CuBeGaSe3 (C222_1) / DFT-HSE06 / theoretical least direct gap: 2.15 eV
MgV4O10 (P-1) / derived from Berry phases for the Born charges (r2SCAN+U) / largest principal Born charge of V: 7.32 e
InP3O9 (P-1) / DFT-HSE06 / volume: 16 Å³ per atom; vs observed: InP3O9 (Cc): volume 13.12 Å³/atom (diffraction)
Li2CdGeO4 (Pmn21) / r2SCANh / formation energy: -1.9 eV per atom
Zn2Al2S5 (C2), temperature: 300, bands: hse06, carriers: electrons, doping: 19 / AMSET without the carriers' screening of phonons (r2SCAN's bands fitted to HSE06's, without spin-orbit coupling) / Seebeck coefficient with 10¹⁹ electrons per cm³ at 300 K by AMSET: -235 μV/K / peak power factor with electrons at 300 K by AMSET: 7.3 μW/(cm K²) / peak power factor with electrons at 300 K by AMSET along the best axis: 8.2 μW/(cm K²) / ratio of the best axis's peak power factor with electrons at 300 K by AMSET to the worst axis's at that doping: 1.2 / peak figure of merit with electrons at 300 K for an assumed lattice: 0.17
U2Co2In (P4/mbm) / DFT-r2SCAN / largest atomic moment: 1.89 μB / magnetisation: 0.39 T / size of the spin polarisation at Fermi level: 39 %
theta-TaN, (30-31) surface / DFT-r2SCAN / surface energy: 3.2 J/m²
ordered Cs2K0.5Li0.5GaF6 (R-3m) / r2SCAN with independent particles and HSE06's gap, at 589 nm / birefringence at 589 nm, if that lies below the direct gap: 0.001 / refractive index at 589 nm, if that lies below the direct gap: 1.49
Sr2MnTeO6 (P2_1/c) / DFT-HSE06 / theoretical least direct gap: 2.40 eV
ordered Cd0.5Zn0.5S (P-4m2) / DFT-r2SCAN / volume: 22 Å³ per atom
K2SnS3 (P-1), (210) surface / DFT-r2SCAN / surface energy: 0.2 J/m²
La2ON (R-3m) / DFT-r2SCAN / magnetic moment: 0.0 μB per atom